Computed values

| Formula | Symmetry | System | Functional | Remark | Result | measured |
|---|---|---|---|---|---|---|
| TiSnPtSe6 | P3m1, No. 156 | [1-100] axis strained uniaxially by +2% | HSE06+D3(BJ) | doubtful | calculated lowest direct bandgap 0.489 eV | - |
| Heusler MnCo2Si | Fm-3m, No. 225 | - | DFT (PBEsol) | - | cell volume per atom 11 A^3/atom | volume 11.09 Å³/atom (diffraction) |
| SiGeC2 | P3m1, No. 156 | P = 2 GPa | r2SCAN0 | - | calculated E_gap 3.6 eV | - |
| In4AsSb3 | I-42m, No. 121 | - | HSE06 hybrid DFT | - | calculated lowest direct bandgap 0.262 eV | - |
| Hf3SnSe7Te | P3m1, No. 156 | +1.6% (0001) biaxial strain | rev-vdW-DF2 | doubtful: the average over energy may be far from the value at the Fermi level itself, and can even change the other way | mean density of states in a window of roughly ±0.4 eV centred on E_F 0.203 states/eV per atom | - |
| Ag2SnCl6 | R-3, No. 148 | - | r2SCAN meta-GGA | doubtful: it includes the strain energy of another functional's geometry | ΔE_f -0.9 eV/atom | - |
| CoPt | Pmma, No. 51 | P = 20 GPa | PET-OMat-S (machine-learned potential) | - | G_VRH 125.1 GPa; Young's modulus (Voigt–Reuss–Hill average) 342.1 GPa; Poisson's ratio (Voigt–Reuss–Hill average) 0.368; polycrystalline longitudinal elastic wave velocity v_l 5.890 km/s; v_t (polycrystal) 2.694 km/s; Debye temperature Θ_D from the average sound velocity 392.2 K | CoPt (phase not stated) at ambient pressure: Young's modulus 196.13 GPa (tempered after quenching, partly ordered) |
| TaNbRuCo3 | R3m, No. 160 | - | DFT (PBEsol) | - | cell volume per atom 13 A^3/atom | - |